CoIr₂NiSi₄ in Pm
functional: PBE
electronic density of states near the Fermi level (within about 0.2 eV): 0.305 states/eV per atom

Mo₂Co₂NiSi₄ in P3m1, +3% biaxial strain in the (0001) plane
functional: PBE
remark: doubtful: the k-mesh, or the interpolation on it, may be too coarse
electronic density of states near the Fermi level (within about 0.2 eV): 0.653 states/eV per atom

B2 RuZr in Pm3̄m
functional: WC
electronic density of states near the Fermi level (within about 0.2 eV): 0.299 states/eV per atom
mean Fermi velocity ⟨v_F⟩: 6.347 10⁵ m/s

WVO₄ in Cmmm
functional: RPBE
electronic density of states near the Fermi level (within about 0.2 eV): 0.400 states/eV per atom
spin polarization near the Fermi level: 74.97 %
largest atomic spin magnetic moment: 1.770 μB

CaCuOTe in Pmmm
functional: PBE+U
electronic density of states near the Fermi level (within about 0.2 eV): 0.475 states/eV per atom
mean Fermi velocity ⟨v_F⟩: 3.789 10⁵ m/s

Nb2Se3Te, sheet, +3% biaxial strain in its plane
functional: LDA
electronic density of states near the Fermi level (within about 0.2 eV): 0.862 states/eV per atom

Ti₆GaPb in P6̄m2, +3% uniaxial strain along [11-20]
functional: PBE
electronic density of states near the Fermi level (within about 0.2 eV): 1.000 states/eV per atom
ΔE vs. the undeformed cell: 3.123 meV atom⁻¹
σ_uniaxial (tensile > 0): 1.886 GPa

delta-WN in P-6m2, -0.5% biaxial strain in the (11-20) plane
functional: revPBE
electronic density of states near the Fermi level (within about 0.2 eV): 0.522 states/eV per atom
mean Fermi velocity ⟨v_F⟩: 6.923 10⁵ m/s
ΔE vs. the undeformed cell: 1.173 meV atom⁻¹
average in-plane normal stress (+ tensile, − compressive): -3.740 GPa

Au
functional: WC
electronic density of states near the Fermi level (within about 0.2 eV): 0.285 states/eV per atom
mean Fermi velocity ⟨v_F⟩: 13.32 10⁵ m/s

AuPd3 in R-3m
functional: PBEsol
electronic density of states near the Fermi level (within about 0.2 eV): 1.666 states/eV per atom
mean Fermi velocity ⟨v_F⟩: 2.613 10⁵ m/s

L10 FePt in P4/mmm
functional: r²SCAN
electronic density of states near the Fermi level (within about 0.2 eV): 0.571 states/eV per atom
mean Fermi velocity ⟨v_F⟩: 5.830 10⁵ m/s
spin polarization near the Fermi level: -50.81 %
largest atomic spin magnetic moment: 3.194 μB
experiment: ordered moment 2.8 μB (for Fe, by neutron diffraction, on a bulk sample)

beta-LiAl in Fd-3m, -2% biaxial strain in the (111) plane
functional: LDA (VWN)
electronic density of states near the Fermi level (within about 0.2 eV): 0.171 states/eV per atom
mean Fermi velocity ⟨v_F⟩: 5.541 10⁵ m/s

TaWSi4 in Cmmm, -2.25% uniaxial strain along [001], other dimensions held
functional: r²SCAN
electronic density of states near the Fermi level (within about 0.2 eV): 0.224 states/eV per atom
ΔE vs. the undeformed cell: 10.89 meV atom⁻¹
σ_uniaxial (tensile > 0): -11.27 GPa

CoS in P6₃/mmc, at 7.5 GPa
functional: PBEsol
electronic density of states near the Fermi level (within about 0.2 eV): 0.743 states/eV per atom
mean Fermi velocity ⟨v_F⟩: 3.300 10⁵ m/s

GeGa₂Te₄ in R3̄m, at 3 GPa
functional: LDA
electronic density of states near the Fermi level (within about 0.2 eV): 0.502 states/eV per atom

YGaN₂ in P4/mmm, at 3 GPa
functional: LDA
remark: doubtful
electronic density of states near the Fermi level (within about 0.2 eV): 0.139 states/eV per atom

HfWSe₅ in I4mm
functional: PBEsol
electronic density of states near the Fermi level (within about 0.2 eV): 0.587 states/eV per atom

AuBiSe2 in P3m1
functional: PBEsol+D3(BJ)
electronic density of states near the Fermi level (within about 0.2 eV): 0.258 states/eV per atom
mean Fermi velocity ⟨v_F⟩: 4.460 10⁵ m/s

MoW3 in Fm-3m, on the lattice of Nb3Mo
functional: LDA (VWN)
electronic density of states near the Fermi level (within about 0.2 eV): 0.569 states/eV per atom

Ba₂NbTiO₆ in P4/mmm
functional: LDA
electronic density of states near the Fermi level (within about 0.2 eV): 0.189 states/eV per atom

Ag₃Cd in P6₃/mmc, +1% uniaxial strain along [11-20]
functional: PBE
electronic density of states near the Fermi level (within about 0.2 eV): 0.222 states/eV per atom

ZrTi₂Mo₂N₅ in C2/m
functional: r²SCAN
electronic density of states near the Fermi level (within about 0.2 eV): 0.432 states/eV per atom

PdAg3Au2Sn2 in Pm, +0.5% biaxial strain in the (010) plane
functional: LDA
electronic density of states near the Fermi level (within about 0.2 eV): 0.300 states/eV per atom

NbZrV₂Si₄ in Pmm2, at 8 GPa
functional: PBEsol
electronic density of states near the Fermi level (within about 0.2 eV): 0.681 states/eV per atom